- Cd$_{4}$SSe$_{3}$ (No. 160): r2SCAN+D3(BJ) atomic volume 27.5 Å3/atom
- Zn$_{5}$S$_{3}$SeTe (No. 160): LDA atomic volume 20.9 Å3/atom
- In2Ga2As3Sb (P3m1): rev-vdW-DF2 atomic volume 27.8 Å3/atom
- Rb2CrF5 (P4/mmm), +1.5% biaxial strain in the (001) plane: PET-OMat-S+D3(BJ) (machine-learned potential) atomic volume 19.9 Å3/atom [lab value: unstrained Rb2CrF5 (Pnma): volume 16.11 Å³/atom (diffraction)]
- CdZn$_{4}$Te$_{5}$ (No. 160): vdW-DF-cx atomic volume 29.5 Å3/atom
- MgCdZn$_{3}$S$_{5}$ (No. 160): HSE06 atomic volume 21.5 Å3/atom
- SrCa2LaRu (P4/mmm): PBEsol atomic volume 34.5 Å3/atom
- Ta$_{2}$VN$_{3}$ (No. 46): PET-OMat-S (machine-learned potential) atomic volume 10.8 Å3/atom
- Ba$_{2}$Sn$_{3}$O$_{8}$ (No. 12), under biaxial strain of +0.75% in the (001) plane: SevenNet-l3i5 (machine-learned potential) atomic volume 17.0 Å3/atom
- AgLuZn (No. 189): SevenNet-l3i5 (machine-learned potential) (remark: doubtful: it relaxed to a cell whose proportions differ from the given one's by over 8%) atomic volume 20.1 Å3/atom
- Al$_{5}$P$_{3}$As$_{2}$ (No. 44), at a pressure of 1 GPa: r²SCAN atomic volume 21.1 Å3/atom
- NaAlSiSe$_{4}$ (No. 82): r²SCAN atomic volume 26.3 Å3/atom
- AuPdSn (No. 216): LDA atomic volume 20.0 Å3/atom
- YPd$_{2}$Al (No. 166): r²SCAN atomic volume 18.8 Å3/atom
- NaAlSbH (No. 186): r²SCAN atomic volume 22.3 Å3/atom
- Na$_{3}$AuO (No. 221), under biaxial strain of +1% in the (001) plane: BEEF-vdW atomic volume 20.2 Å3/atom
- Cd3HgSTe3 (Pm), at 6 GPa: PET-OMat-S (machine-learned potential) atomic volume 29.9 Å3/atom
- Al4Sb3As (R-3m), at 1.5 GPa: r²SCAN atomic volume 21.7 Å3/atom
- TiPdCu$_{2}$ (No. 59): MACE-MPA-0 (machine-learned potential) atomic volume 13.8 Å3/atom
- ZrRuAl$_{2}$ (No. 63): PET-OMat-S (machine-learned potential) atomic volume 17.1 Å3/atom
- Pb$_{4}$SnTe$_{5}$ (No. 71): r²SCAN atomic volume 34.4 Å3/atom
- LaPtZnAl$_{2}$ (No. 107): r²SCAN atomic volume 19.8 Å3/atom
- Ba$_{2}$ZnGa (No. 123): mBEEF atomic volume 33.9 Å3/atom
- PtZn$_{2}$Al (No. 59): PBEsol atomic volume 14.1 Å3/atom
- PdSi (P4/nmm): PBEsol atomic volume 14.0 Å3/atom [lab value: PdSi (Pnma): volume 14.65 Å³/atom (diffraction)]
- Sr$_{2}$Ag$_{2}$NiO$_{2}$Se$_{2}$ (No. 139): PBEsol atomic volume 17.4 Å3/atom
- Pd$_{7}$Fe (No. 225): r2SCAN+rVV10 atomic volume 14.5 Å3/atom
- AlB$_{2}$P$_{2}$As (No. 44), at a pressure of 5 GPa: r²SCAN atomic volume 14.5 Å3/atom
- CsRbBr$_{2}$F$_{2}$ (No. 107): PBEsol atomic volume 28.2 Å3/atom
- ZrTi2O6 (Cm), at 2.5 GPa: PBEsol atomic volume 11.3 Å3/atom
- BaAg3In (I4mm): PBEsol atomic volume 25.2 Å3/atom
- Cr$_{2}$In (No. 139): PBEsol atomic volume 14.1 Å3/atom